| compound | space group | system | expt. | functional | result |
|---|---|---|---|---|---|
| ordered W0.5Mo0.5O3 | P4mm | +1.5% biaxial strain in the (001) plane | - | DFT-PBE | a-axis length 5.411 Å; c-axis lattice parameter 3.999 Å; density 5.329 g/cm^3; avg. NN distance rNN 1.837 Å; largest O–ligand distance in the first coordination shell 1.933 Å; ε⊥ (normal to the (001) plane) -1.637 % |
| LiGaTe2 | - | sheet, on the lattice of InGaTe2 | - | DFT-r2SCAN | electronic DOS in a window of about ±0.2 eV centered on the Fermi energy 0.760 states/eV per atom |
| F4NaNiTl | I4mm | - | - | DFT-PBEsol | mean atomic volume 15 Å³/atom |
| C2SiZr | P3m1 | P3m1 order with 38% unlike pairs | - | GLLB-SC | effective mass of electrons 0.41 m_e |
| CaF2-type NiSi2 | - | -2% uniaxial strain along [110] | - | GFN1-xTB (tight binding) | frequency of the lowest Γ-point optical mode (negative values denote imaginary frequencies) 131.5 1/cm |
| Hg2MgSeTe2 | Imm2 | - | - | DFT-HSE06 | calculated energy gap 0.7 eV |
| CaCu5 | P6/mmm | +0.5% biaxial strain in the (11-20) plane | unstrained CaCu5 (P6/mmm): a = 5.082, c = 4.078 Å | DFT-PBEsol | a-axis length 5.022 Å; c-axis lattice parameter 4.000 Å; density 6.835 g/cm^3; avg. NN distance rNN 2.537 Å; min. Cu–1NN distance 2.465 Å; largest Cu–ligand distance in the first coordination shell 2.511 Å |
| MoReTe4 | P-6m2 | - | - | PBE+D3(BJ) | mean atomic volume 24 Å³/atom |
| Ge2N4Sn | Pm | - | - | DFT-PBE | effective mass of electrons 0.20 m_e |
| cubic perovskite CdCsF3 | Pm-3m | - | - | PBE+D4 | low-frequency dielectric constant 9 |
| NbMoN2 | P-3m1 | - | - | DFT (LDA) | mean atomic volume 10 Å³/atom |
| ClF2Na | R-3m | - | - | GW (G0W0 from PBE) | calculated direct band gap 7.244 eV |